First-principles data

[r2SCAN] HfBaSi3O9 (P-6c2): volume = 14 Å³/atom; vs experimental value: volume = 14.20 Å³/atom (diffraction)
[LDA] Ni7Ru2Fe2Mn (Pmmm): net moment = 0.9 μB/atom
[PBEsol] Pt3AlAgO8 (R3m), (0001) plane strained biaxially by -2%: energy relative to the unstrained cell = 9.142 meV/atom, mean in-plane stress, positive in tension = -6.024 GPa
[PBEsol] Co2SnSi (Imm2), -3% biaxial strain in the (100) plane: theoretical band gap = 0.0 eV
[PBEsol] Ni6CoMn (P4/mmm), (001) in-plane biaxial strain of +1.6%, no out-of-plane cell relaxation: mean distance to the nearest neighbour = 2.471 Å, shortest distance from Ni to its first shell of neighbours = 2.460 Å, longest distance from Ni to its first shell of neighbours = 2.521 Å
[MACE-MPA-0 (machine-learned potential)] PbTe (P63/mmc): volume = 45 Å³/atom; vs experimental value: PbTe (Fm-3m): volume = 33.36 Å³/atom (120 K, diffraction)
[PBEsol] Fe2Pd (P-3m1): net moment = 1.9 μB/atom
[PET-OMAD-S (machine-learned potential)] Ga3PNSb (P3m1): elastic constant C44 = 28.08 GPa, Poisson's ratio (Hill average) = 0.352, longitudinal speed of sound in a polycrystal = 4.518 km/s, transverse speed of sound in a polycrystal = 2.161 km/s, elastic Debye temperature = 269.2 K
[MACE-MPA-0 (machine-learned potential)] PtRh2 (R32): shear modulus (Hill average) = 83.64 GPa, Young's modulus (Hill average) = 224.0 GPa, elastic constant C11 = 408.7 GPa, elastic constant C12 = 194.0 GPa, elastic constant C13 = 144.8 GPa, elastic constant C33 = 328.6 GPa
[PET-OMat-S (machine-learned potential)] GeSi7C8 (R3m), (0001) plane strained biaxially by +0.8%: energy relative to the unstrained cell = 2.279 meV/atom, mean in-plane stress, positive in tension = 4.207 GPa
[GW (G0W0@PBE)] Al2YLaO6 (P4/mmm): theoretical smallest direct gap = 4.814 eV
[PBE+U] Sm4EuBa2O9 (R3): lattice constant a = 6.187 Å, lattice constant c = 26.19 Å
[r2SCAN] iron diantimonide (FeSb2) (I4/mcm): net moment = 0.0 μB/atom
[PBE] YSc2N3 (P-3m1), -0.8% biaxial strain in the (0001) plane: energy relative to the unstrained cell = 2.262 meV/atom, mean in-plane stress, positive in tension = -3.463 GPa
[r2SCAN] MnNi3Rb2F12 (R-3m): largest spin moment on one atom = 2.970 μB
[PBEsol] Ni4Ge3Si3 (P-6m2): energy of formation = -0.3 eV/atom